compound, symmetry, case, method, remark, result, observed
O5Ta2, Cmmm, -, r²SCAN, -, optical dielectric constant 4.88, O5Ta2 (phase not stated): electronic permittivity = 4.8
double perovskite Ba2O6SbSc, -, -, GGA-PBE, -, V/N 14.2 Å³/atom, -
TlO(OH), R3m, -, r²SCAN+rVV10, -, magnetization M 0.00 Bohr magnetons per atom, -
NiS2, P-4m2, -, r²SCAN, -, energy width ΔE of the transparent range above the lowest plasmon resonance 0.00 eV; hyperbolic bandwidth 0.00 eV; CIELAB chroma C*_ab 5; lightness index L* 81; red–green coordinate a* -1; CIELAB yellow-blue coordinate b* 4, -
GaNaRb2Sb2, Ibam, -, "r²SCAN+rVV10 with independent particles and G0W0's gap, at 1064 nm", -, Δn at 1064 nm (for hν < direct E_g) 0.252; refractive index at 1064 nm (for photon energies below the direct gap) 2.83, -
Hf3K4Se14, C2/c, -, r²SCAN+rVV10, -, V/N 29.6 Å³/atom, -
CuTe2Y, P3m1, -, r²SCAN+rVV10, -, D_calc 6.10 g/cm3; energy above the convex hull of competing phases 29 meV atom⁻¹; E_coh per atom 4.42 eV atom⁻¹, -
TcAs, P-62c, -, r²SCAN, -, magnetization M 0.00 Bohr magnetons per atom, -
O2Ta, I41/amd, -, r²SCAN+rVV10, -, energy width ΔE of the transparent range above the lowest plasmon resonance 1.61 eV; hyperbolic bandwidth 1.60 eV; CIELAB chroma C*_ab 24; lightness index L* 86; red–green coordinate a* -10; CIELAB yellow-blue coordinate b* 22, -
triclinic O7P2Sn2, -, -, "r²SCAN with independent particles and HSE06's gap, where absorption reaches 1 per μm", "by direct transitions alone, 0.34 eV above the indirect gap", photon energy at which the absorption coefficient reaches 1 μm⁻¹ 4.79 eV, -
TlCa2AsTe4, Cm, -, HSE, -, theoretical E_gap 1.06 eV, -
AuLaSb2, P4/nmm, -, r²SCAN+rVV10, -, V/N 26.1 Å³/atom, volume = 25.66 Å³/atom (diffraction)
PaRuSn, Pnma, -, r²SCAN, -, theoretical E_gap 0.00 eV, -
As2CdSr2, Cmc21, -, HSE, -, ΔE_f -1.07 eV atom⁻¹, -
BaF2H2Mg, Cmc21, -, evGW0, -, theoretical E_gap 5.64 eV, -
B2Ir3Lu, P6/mmm, -, "r²SCAN, from the optical spectrum", -, plasma frequency ω_p of the free electrons 4.43 eV, -
Cd2Pt2Sr, I4/mmm, -, r²SCAN, -, "line resistivity at 8 nm linewidth and 300 K (square cross-section, r2SCAN) 17.6 μΩ·cm", -
Ag4S4Se3Te, P1, -, r²SCAN, -, ΔE_f -0.03 eV atom⁻¹, -
F2PbSn, P63/mmc, -, HSE, -, theoretical E_gap 0.00 eV, -
GePtTa, Pnma, -, r²SCAN, -, magnetization M 0.00 Bohr magnetons per atom, -
ClSeY, Pmmn, -, r²SCAN+rVV10, -, magnetization M 0.00 Bohr magnetons per atom, -
Hf2V3Os, R-3m, -, anisotropic Eliashberg theory in PBEsol, -, anisotropic Eliashberg T_c 0.0 K, -
HNa2SbSr, P42/mmc, -, HSE, -, theoretical minimum direct band gap 1.40 eV; theoretical E_g (with SOC) 0.80 eV, -
Li2O6TeW, R3, -, r²SCAN+rVV10, -, theoretical E_gap 3.35 eV, -
BaCuSb, P63/mmc, -, r²SCAN+rVV10, -, V/N 28.7 Å³/atom, -
Br3CsSr, Pnma, -, r²SCAN, -, optical dielectric constant 2.75, -
GaGe2Hf3Tc3, P-62m, -, r²SCAN, -, logarithmic average phonon frequency ω_log in r2SCAN 14.2 meV; r2SCAN London penetration depth λ_L in the clean limit 113 nm; ξ_clean 149 nm; relative spread of the superconducting gap Δ_k across the Fermi surface in r2SCAN 79 %; electron–phonon coupling constant times mean square phonon energy in r2SCAN 151 meV², -
RbTlI2, P4/mmm, -, r²SCAN+rVV10, -, ΔE_f -1.20 eV atom⁻¹, -
BiBr6InRb2, I4/m, -, r²SCAN+rVV10, -, "maximum eigenvalue of the hole effective-mass tensor 0.23 m_e; splitting between the top two valence bands at the VBM 2.67 eV; smallest splitting between the lowest and next conduction bands near the conduction band minimum 0.30 eV; minimum splitting between the top two valence bands near the VBM 2.53 eV; max(⟨m_e*⟩, ⟨m_h*⟩) 0.22 m_e", -
Heusler Cu2InLa, -, -, PBEsol with the coupling to phonons, -, Sommerfeld coefficient 5.49 mJ/(mol K²), -
antiperovskite AlCSc3, -, -, r²SCAN, -, negative of the ratio of the real to the imaginary part of the permittivity at 633 nm 0.00; optical reflectivity at a wavelength of 633 nm 40 %; reflectance contrast between polarisations at 633 nm 0 points, -
Cs2NbO6Sb, P21/m, temperature: 300, Boltzmann equation in r²SCAN, -, "Tr(κ_L)/3 (r2SCAN, T = 300 K) 1.13 W/m-K", -